{"formula": "Ga3In3As5P", "sg": "No. 8", "xc": "DFT (r2SCAN)", "remark": "doubtful: the gap is so narrow that the bands may be inverted", "conduction-band effective mass [m₀]": 0.03}
{"formula": "(110)-oriented RhMnP4 surface", "sg": "No. 10", "case": "9.7 Å thin film", "xc": "DFT (r2SCAN)", "D(E) averaged from about 0.2 eV below to about 0.2 eV above E_F [states/eV per atom]": 0.311, "spin polarization around the Fermi energy [%]": -14.50, "maximum local spin moment [μ_B]": 3.160}
{"formula": "NiFe", "case": "(101) film, about 10 Å thick, with Pt for the outermost Fe", "xc": "DFT (LDA)", "magnetization M [μ_B/atom]": 1.10}
{"formula": "SnSSe", "sg": "No. 186", "case": "biaxially strained by +0.75% in the ordered crystal's own (0001) plane", "xc": "HSE06+D3(BJ)", "calculated maximum bandgap in the neighbourhood of the Fermi energy [eV]": 1.314, "calculated E_gap (HOMO-LUMO) [eV]": 1.314, "observed": "SnSSe (alloy, P-3m1): band gap = 1.59 eV (nanostructure, diffuse reflectance)"}
{"formula": "half-Heusler TiCoSb", "sg": "F-43m", "xc": "DFT (PBE)", "extraordinary minus ordinary refractive index": 0.000}
{"formula": "NiIrGeSi", "sg": "No. 25", "xc": "DFT (PBEsol)", "D(E) averaged from about 0.2 eV below to about 0.2 eV above E_F [states/eV per atom]": 0.291, "Fermi-surface average of v_F [10⁵ m/s]": 5.537, "Hill shear modulus [GPa]": 83.87, "isotropic Young's modulus in the Voigt–Reuss–Hill (VRH) scheme [GPa]": 221.1, "Hill-averaged Poisson ratio": 0.318, "longitudinal sound speed in the polycrystalline material [km s⁻¹]": 5.308}
{"formula": "(100)-oriented FeNi3 surface", "sg": "No. 59", "case": "6.0 Å thin film", "xc": "DFT (PBEsol)", "⟨d_NN⟩ [angstrom]": 2.425, "geometric slab thickness excluding atomic radii [angstrom]": 3.999, "smallest interatomic separation [angstrom]": 2.420}
{"formula": "Al5Cu3Rh2", "sg": "No. 8", "xc": "MACE-MPA-0 (machine-learned potential)", "Hill shear modulus [GPa]": 61.31, "isotropic Young's modulus in the Voigt–Reuss–Hill (VRH) scheme [GPa]": 159.0}